Calculated properties

hybrid DFT (HSE06) gives tetragonal CsLiWO4 (lithium cesium tungstate) in I-4 a cell length a of 5.946 Å, a cell parameter along the c axis of 8.316 Å, a density ρ of 4.378 g/cm3 and an average nearest-neighbor distance of 2.003 Å.

DFT (r2SCAN) gives monoclinic SnPbC3Si3 in Pm a cell volume per atom of 16.1 Å³ per atom.

rVV10 predicts that trigonal Ti3S4Se2 in P3m1 (same cell size and shape as Ge3S4Se2) has a lowest q = 0 optical phonon frequency ν_opt (minus sign if imaginary) of 22.76 1/cm.

As measured, CuGaO2 (R-3m) has a volume of 11.32 Å³/atom (diffraction). DFT (r2SCAN) predicts that 2H-CuGaO2 in P63/mmc has a cell volume per atom of 11.0 Å³ per atom.

DFT (r2SCAN) gives ScAl4N5 in I-4m2 a ΔHf of -1.65 eV per atom.

Experimentally, unstrained SiO2 (P3121) has a volume of 12.62 Å³/atom (diffraction). BKS (force field) predicts that beta-cristobalite silicon(IV) oxide in I-42d (-0.8% (001) biaxial strain) has a cell volume per atom of 16.7 Å³ per atom.

HSE06+D3(BJ) predicts that TbSBr in Pmmn (remark: not the ground state) has a magnetic moment per atom of 2.00 μ_B/atom.

DFT (r2SCAN) predicts that cubic PdSi2 in Fm-3m has a cell length a of 5.771 Å, a density ρ of 5.620 g/cm3, an average nearest-neighbor distance of 2.499 Å and an average distance between Pd and its 8 nearest neighbours of 2.499 Å.

hybrid DFT (HSE06) predicts that trigonal Sn4S2Se5Te in P3m1 (remark: doubtful: it includes the strain energy of another functional's geometry) has a ΔHf of -0.33 eV per atom.

r2SCAN+SOC predicts that Co2AlSi in Fm-3m (-0.8% biaxial strain in the (110) plane) has a magnetic moment per atom of 0.31 μ_B/atom.

DFT-PBEsol predicts that tetragonal HfIn2Zn in I-4m2 has a Debye temperature from elastic constants of 261.1 K.

PET-OMAD-S (machine-learned potential) predicts that monoclinic K2Tl3InBr6 in C2 has a cell volume per atom of 35.1 Å³ per atom.